{"compound": "N3 Nb2 Zr1", "space_group": "No. 187", "method": "WC", "density of states N(E) averaged over approximately E_F ± 0.4 eV [states/eV per atom]": 0.307}
{"compound": "N4 O2 Ti1 Zr3", "space_group": "No. 38", "method": "r2SCAN", "mass per unit volume [g cm⁻³]": 4.035, "mean nearest-neighbour (NN) spacing [Å]": 1.966, "lattice parameter along the a axis [Å]": 5.585, "lattice parameter b [Å]": 5.587, "c-axis lattice parameter [Å]": 10.80, "mean Zr–neighbor distance (5 nearest neighbors) [Å]": 2.109}
{"compound": "GaBr2I", "space_group": "P63/mmc", "system": "-1.5% biaxial strain in the (11-20) plane", "method": "r2SCAN", "strain component in the direction normal to (11-20) [%]": 3.851}
{"compound": "Ir2 Mg1 Ta1", "space_group": "No. 225", "method": "SG4", "remark": "without LO-TO splitting", "highest-frequency Γ mode without LO–TO splitting [1/cm]": 328}
{"compound": "Ba2ZrSnO6", "space_group": "Fm-3m", "method": "HSE12", "maximum zone-centre vibrational frequency of the computational cell [1/cm]": 803.1}
{"compound": "BiSb3SeTe5", "space_group": "Cm", "method": "r²SCAN+D3(BJ)", "maximum zone-centre vibrational frequency of the computational cell [1/cm]": 173.4, "ΔE_mix vs. C2/m Sb4SeTe5 and C2/m Bi4SeTe5 [meV atom⁻¹]": 4.008}
{"compound": "Cs2Fe4Se3S", "space_group": "Amm2", "method": "optB86b-vdW", "density of states N(E) averaged over approximately E_F ± 0.2 eV [states/eV per atom]": 0.405}
{"compound": "O1 Zn1", "space_group": "No. 160", "system": "[0001] axis strained uniaxially by +3%", "method": "PBEsol", "lowest ω_opt(Γ) (< 0 if imaginary) [1/cm]": 77.16}
{"compound": "ordered Sr0.5Ca0.5Ag", "space_group": "No. 123", "method": "TPSS", "remark": "doubtful: the k-mesh, or the interpolation on it, may be too coarse", "Fermi velocity averaged over the Fermi surface [10⁵ m/s]": 5.033}
{"compound": "B2 Co3 Ga2", "space_group": "No. 65", "method": "r2SCAN", "atomic volume [Å^3/atom]": 9.7}
{"compound": "Ir1 Li1 Sn1 Ti1", "space_group": "No. 216", "method": "mBEEF", "m_e* [m_e]": 0.92}
{"compound": "O9 Y1 Zr4", "space_group": "No. 1", "system": "P = 10 GPa", "method": "PBEsol", "remark": "without LO-TO splitting", "highest-frequency Γ mode without LO–TO splitting [1/cm]": 694}
{"compound": "LaNiSb", "space_group": "F-43m", "method": "PBEsol", "E_form [eV/atom]": -0.88}
{"compound": "As2 Ba1 Nb1 Rh1", "space_group": "No. 119", "method": "rSCAN", "calculated bandgap energy [eV]": 0.00}
{"compound": "Hg1 Se1 Te3 Zn3", "space_group": "No. 160", "system": "P = 2 GPa", "method": "PET-MAD-S 1.6 (machine-learned potential)", "atomic volume [Å^3/atom]": 27.5}
{"compound": "Ag2PbO2", "space_group": "C2/c", "system": "+2.4% biaxial strain in the (010) plane, other dimensions held", "method": "r2SCAN", "remark": "without LO-TO splitting", "highest-frequency Γ mode without LO–TO splitting [1/cm]": 464}
{"compound": "Al1 Zn3", "space_group": "No. 12", "system": "(010) in-plane biaxial strain of +1%", "method": "HISS", "remark": "without LO-TO splitting", "highest-frequency Γ mode without LO–TO splitting [1/cm]": 270}
{"compound": "Be1 Te1", "space_group": "No. 216", "method": "PBEsol+D3(BJ)+SOC", "atomic volume [Å^3/atom]": 21.3}
{"compound": "Hf1 Mg2 Zn2 Zr7", "space_group": "No. 107", "system": "[001] axis strained uniaxially by +1%", "method": "PBEsol", "atomic volume [Å^3/atom]": 21.0}
{"compound": "rocksalt ZrN", "system": "applied [001]–[110] shear of +6.75%", "method": "PBEsol", "remark": "without LO-TO splitting", "highest-frequency Γ mode without LO–TO splitting [1/cm]": 503}
{"compound": "H1 W1", "space_group": "No. 194", "system": "(0001) in-plane biaxial strain of -4.5%", "method": "PBEsol", "atomic volume [Å^3/atom]": 8.2}
{"compound": "SrV2PdO8", "space_group": "P-3", "method": "HSE06", "calculated bandgap energy [eV]": 3.47}
{"compound": "β-GaS", "space_group": "P63/mmc", "system": "+1% uniaxial strain along [11-20]", "method": "DD-PBE0", "calculated E_g (direct) [eV]": 2.757, "measured": "unstrained GaS (P63/mmc): smallest direct gap 3.05 eV"}
{"compound": "MnMo3Co4", "space_group": "I4/mmm", "method": "r2SCAN", "E_form [eV/atom]": 0.19}
{"compound": "Ni8AgAu", "space_group": "P2/m", "method": "BEEF-vdW", "atomic volume [Å^3/atom]": 12.7}
{"compound": "Cr1 F5 Rb2", "space_group": "No. 123", "system": "(001) in-plane biaxial strain of +1.5%", "method": "HSE06", "lattice parameter along the a axis [Å]": 6.418, "c-axis lattice parameter [Å]": 3.873, "mass per unit volume [g cm⁻³]": 3.309, "mean nearest-neighbour (NN) spacing [Å]": 2.179, "min. F–1NN distance [Å]": 1.897, "longest F–neighbour distance in the first coordination sphere [Å]": 1.937}
{"compound": "Ag1 F6 Ga1 Tl2", "space_group": "No. 164", "method": "HISS", "calculated bandgap energy [eV]": 5.69}
{"compound": "Ag3 Au3 Nb1 S8 Ta1", "space_group": "No. 21", "method": "AM05", "ΔE_mix vs. P-4m2 Ag6TaNbS8 and P-4m2 Au6TaNbS8 [meV atom⁻¹]": 1.19}
{"compound": "Hf1 Nb7 Ta1", "space_group": "No. 8", "method": "SG4", "atomic volume [Å^3/atom]": 17.9}
{"compound": "Co1 La1 Zn1", "space_group": "No. 187", "method": "PBEsol", "E_form [eV/atom]": -0.09}
{"compound": "KHBr2", "space_group": "I4/mcm", "method": "PBEsol", "lowest ω_opt(Γ) (< 0 if imaginary) [1/cm]": 37.15, "mean high-frequency relative permittivity": 2.991, "n_∞ (orientational average)": 1.729, "signed birefringence (n_ε − n_ω)": -0.205}
{"compound": "Bi2 S6 Sr1", "space_group": "No. 162", "system": "uniaxial [1-100] strain of +2%, laterally clamped", "method": "mBEEF", "E_strained − E_unstrained [meV atom⁻¹]": 2.190, "σ_uniaxial (tensile > 0) [GPa]": 1.382}